Simulation summary

Zn₂GeTe₄ [I4̄2m] was studied in r²SCAN (remark: without LO-TO splitting), where its highest Γ-point phonon frequency equals 224 cm^-1.

Within r²SCAN, layered perovskite Ta₂SrK₂O₇ (at p = 12 GPa) (remark: without LO-TO splitting) is found to have a highest Γ-point phonon frequency of 863 cm^-1.

Ba2CuAuO4 [P4/mmm] (-3% biaxial strain in the (100) plane) was studied in SevenNet-0 (machine-learned potential) (remark: without LO-TO splitting), where its highest Γ-point phonon frequency equals 618 cm^-1.

SnMoS4 [Cm] (+1.5% biaxial strain in the (100) plane) was studied in r2SCAN+rVV10 (remark: without LO-TO splitting), where its highest Γ-point phonon frequency equals 380 cm^-1.

FeCoNi₂ intermetallic [P4/mmm] was studied in DFT-LDA (remark: without LO-TO splitting), where its highest Γ-point phonon frequency equals 297 cm^-1.

SrLaNb2O6 [I-42m] was studied in MACE-MPA-0 (machine-learned potential) (remark: without LO-TO splitting), where its highest Γ-point phonon frequency equals 593 cm^-1.

Within r²SCAN, silver aluminium diselenide (AgAlSe₂) [R3̄m] (remark: without LO-TO splitting) is found to have a highest Γ-point phonon frequency of 347 cm^-1.

ScIn3GaN5 [R3m] (-0.75% biaxial strain in the (0001) plane) was studied in PET-MAD-S 1.6+D3(BJ) (machine-learned potential) (remark: without LO-TO splitting), where its highest Γ-point phonon frequency equals 691 cm^-1.

titanium niobium nitride (Ti₃NbN₄) [Pm3̄m] was studied in PET-OMAD-S (machine-learned potential) (remark: without LO-TO splitting), where its highest Γ-point phonon frequency equals 579 cm^-1.

YPdSn intermetallic [P6̄2m] was studied in GGA-PBEsol (remark: without LO-TO splitting), where its highest Γ-point phonon frequency equals 189 cm^-1.

SrPtCuZn intermetallic [R3m] was studied in HSE (remark: without LO-TO splitting), where its highest Γ-point phonon frequency equals 209 cm^-1.

Within GGA-PBEsol, YLaRu2Sn2 [P4mm] (remark: without LO-TO splitting) is found to have a highest Γ-point phonon frequency of 215 cm^-1.

Li2PbSSe2 [Cmc21] was studied in GGA-PBEsol (remark: without LO-TO splitting), where its highest Γ-point phonon frequency equals 351 cm^-1.

Zn₄CdS₃Te₂ [R3m] (-0.75% (112̄0) biaxial strain) was studied in PET-OMAD-S (machine-learned potential) (remark: without LO-TO splitting), where its highest Γ-point phonon frequency equals 329 cm^-1.

ZnGaAl intermetallic [F4̄3m] was studied in GGA-PBEsol (remark: without LO-TO splitting), where its highest Γ-point phonon frequency equals 230 cm^-1.

CdI2-type SiS2 [P-3m1] (+2.25% uniaxial strain along [11-20]) was studied in PET-OMAD-S+D3(BJ) (machine-learned potential) (remark: without LO-TO splitting), where its highest Γ-point phonon frequency equals 570 cm^-1. Experimentally, unstrained SiS2 (bulk chain structure of edge-sharing tetrahedra, Ibam) has a highest zone-centre phonon of 630 cm⁻¹ (Raman).

hafnium nickel silicide (HfNiSi₂) [P4/nmm] was studied in HSE (remark: without LO-TO splitting), where its highest Γ-point phonon frequency equals 383 cm^-1.

ZnN6 [C2] (+3% uniaxial strain along [100], other dimensions held) was studied in GGA-PBEsol (remark: without LO-TO splitting), where its highest Γ-point phonon frequency equals 2218 cm^-1.

LaCu₂Ga₃ intermetallic [P6/mmm] was studied in PET-OMat-S (machine-learned potential) (remark: without LO-TO splitting), where its highest Γ-point phonon frequency equals 227 cm^-1.

InAl2AsBi2 [P3m1] (on the lattice of InAl2AsSb2) was studied in HSE (remark: without LO-TO splitting), where its highest Γ-point phonon frequency equals 330 cm^-1.

ReFePt [P3m1] was studied in PET-OMat-S (machine-learned potential) (remark: not the ground state; without LO-TO splitting), where its highest Γ-point phonon frequency equals 234 cm^-1.

Ga₄P₃As [P3m1] was studied in r²SCAN (remark: without LO-TO splitting), where its highest Γ-point phonon frequency equals 382 cm^-1.

copper indium scandium oxide (Cu₂InScO₄) [C2/m] was studied in r²SCAN (remark: without LO-TO splitting), where its highest Γ-point phonon frequency equals 685 cm^-1.

Within GGA-PBEsol, MgCu₂Ga intermetallic [P4/mmm] (remark: without LO-TO splitting) is found to have a highest Γ-point phonon frequency of 302 cm^-1.